First-principles data

crystal, space group, case, measured, functional, remark, result
tetragonal Ca2HgNAs, "P4/mmm, #123", -, -, r²SCAN, -, incompressibility 71 GPa
tetragonal NaKSeO4, "I-4, #82", -, -, GGA-PBEsol, -, elastic tensor component C33 24.75 GPa; elastic tensor component C44 4.24 GPa; Poisson's ratio from the Hill-averaged bulk and shear moduli 0.394; longitudinal wave speed cL in a polycrystal 3.633 km s⁻¹; polycrystalline transverse sound velocity 1.521 km s⁻¹; Debye temperature (elastic) 187.2 K
rhombohedral Au5Sn, "R32, #155", [0001] axis strained uniaxially by +1.5%, -, HISS, -, density of states within about 0.2 eV of the Fermi energy 0.190 states/eV per atom
tetragonal hafnium oxide, -, -, HfO2 (phase not stated): refractive index = 1.95 (infrared), HSE06+BSE, -, 589 nm refractive index with excitonic contributions included 2.249
Ti5Pt3, Cmmm, -, -, PET-MAD-S 1.6 (machine-learned potential), -, incompressibility 160 GPa
YMn2Si2, I4/mmm, -, -, r²SCAN, doubtful, average volume per atom 15.8 A^3/atom
orthorhombic germanium disulfide, "Fdd2, #43", [010] axis strained uniaxially by +0.8%, unstrained GeS2 (Fdd2): volume = 24.82 Å³/atom (diffraction), HSE, -, average volume per atom 29.1 A^3/atom
monoclinic Li2NaInI4, "P2/m, #10", -, -, r²SCAN, without LO-TO splitting, top zone-centre optical mode 215 1/cm